First-principles data

PtSnS4 in P3m1 by GLLB-SC => electron band mass 0.57 mₑ
Pb2Si3C3Sn2 in R3m by DFT-PBEsol => calculated density 7.069 g cm⁻³, average nearest-neighbour interatomic distance 2.271 Å, lattice constant a 3.232 Å, lattice parameter c 60.16 Å, first-shell ⟨d⟩ at the Pb site 3.116 Å
WVO5 in Pmn21, +2.4% (001) biaxial strain, out-of-plane dimension fixed by DFT-PBEsol => DOS within ~0.4 eV of E_F 0.228 states/eV per atom, spin polarization near the Fermi level 74.40 %, maximum local spin moment 0.750 μ_B, strain energy per atom 14.03 meV atom⁻¹, mean in-plane stress σ_∥ (positive = tensile) 7.190 GPa
ZrHfP2Br2, nanosheet, using the HfZrP2Cl2 cell parameters by DFT-PBEsol => average nearest-neighbour interatomic distance 2.589 Å, thickness between the outermost atoms 3.213 Å, average distance from the Br site to its 3 nearest neighbors 2.829 Å
Ga2In3P2As3 in R3m by DFT (LDA) => formation enthalpy -0.25 eV atom⁻¹
PdNi in Pm-3m, P = 1.5 GPa by DFT-PBEsol => V/N 12.5 Å³ per atom
Al2GaAs3 in Imm2 by DFT-r2SCAN => calculated density 4.223 g cm⁻³, average nearest-neighbour interatomic distance 2.456 Å, lattice constant a 4.013 Å, b-axis length 12.04 Å, lattice parameter c 5.672 Å, average distance from the Al site to its 4 nearest neighbors 2.456 Å
InMg5 in R32 by PET-OMAD-S (machine-learned potential) => formation enthalpy -0.06 eV atom⁻¹
HfMgO3 in R32 by DFT-r2SCAN (remark: doubtful) => electron band mass 0.92 mₑ
Zr2CaSrO6 in P4/mmm by DFT-PBE (remark: without LO-TO splitting) => top zone-centre optical mode 775 cm^-1
TaBiBa2O6 in R-3, +2% (0001) biaxial strain by PBE0@PBE => calculated minimum direct band gap 4.367 eV; vs measured: TaBiBa2O6 (R-3): band gap = 3.2 eV (film, 40 nm, optical absorption)
SnZrHfSe6 in P3m1 by PET-OMat-S+D3(BJ) (machine-learned potential) => elastic tensor component C44 13.03 GPa
antiperovskite SnCa3O, +4.5% shear deformation between [001] and [110] by DFT-HSE06 => calculated band gap 0.22 eV
InSb-I, +1% axial strain along [111] at fixed cross-section by PET-MAD-S 1.6 (machine-learned potential) (remark: without LO-TO splitting) => top zone-centre optical mode 174 cm^-1; vs measured: unstrained InSb (F-43m): highest zone-centre phonon = 184.8 cm⁻¹
CdHgTe2 in R3m, -1% uniaxial strain along [1-100] by Stillinger-Weber (force field) => strain energy per atom 0.497 meV atom⁻¹, σ_uniaxial (tensile > 0) -0.468 GPa
HfLu4O4Se4 in C2/m by DFT-PBEsol => calculated band gap 0.80 eV
MoHfS4 in C2/m by PBE+D3(BJ) => calculated density 5.926 g cm⁻³, average nearest-neighbour interatomic distance 2.452 Å, lattice constant a 12.79 Å, b-axis length 3.365 Å, lattice parameter c 5.862 Å, angle β between the conventional lattice vectors a and c 116.6 deg
CdK2Se2O6 in R-3m, +1% (0001) biaxial strain by DFT-PBE => ε_s 12.2
Ni2Ge in P63/mmc, +1% (0001) biaxial strain by PET-MAD-S 1.6 (machine-learned potential) => strain energy per atom 3.050 meV atom⁻¹, mean in-plane stress σ_∥ (positive = tensile) 4.187 GPa
CdCuS2 in C2/m by WC (remark: without LO-TO splitting) => top zone-centre optical mode 319 cm^-1
Sc4YN5 in I4/m, +1% (110) biaxial strain by DFT-r2SCAN => calculated band gap 0.38 eV
MgZnSnO4 in Pmma by MACE-MPA-0 (machine-learned potential) => V/N 12.0 Å³ per atom
TaMoCSi in R3m by revTPSS => DOS within ~0.2 eV of E_F 0.786 states/eV per atom, mean Fermi speed 3.778 10⁵ m/s
GeSiO4 in P21, -1.5% biaxial strain in the (001) plane, other dimensions held by PET-OMat-S (machine-learned potential) (remark: without LO-TO splitting) => top zone-centre optical mode 1127 cm^-1